DFT results

crystal & observed & method & volume per atom [A^3/atom] \\
\hline
olivine-type calcium orthogermanate & volume = 14.46 Å³/atom (295 K, diffraction) & r2SCAN+rVV10 & 14.3 \\